Calculated properties

[HISS] chalcopyrite ZnGeAs2: volume = 22 Å³ per atom; vs lab value: volume 22.40 Å³/atom (diffraction)
[r2SCAN] 15R-SiC, ε_biax = -0.8% in the (11-20) plane (remark: without LO-TO splitting): highest Γ-point phonon frequency = 963 1/cm; vs lab value: unstrained SiC (15R, R3m): highest zone-centre phonon 965 cm⁻¹ (Raman)
[DD-PBE0] LiH3SO (C2/m): calculated bandgap energy = 7.3 eV
[PBEsol] TiHf2CN2 (I4mm), using the TiNb2CN2 cell parameters: c-axis resistivity–mean free path product = 12.38 10⁻¹⁶ Ω m²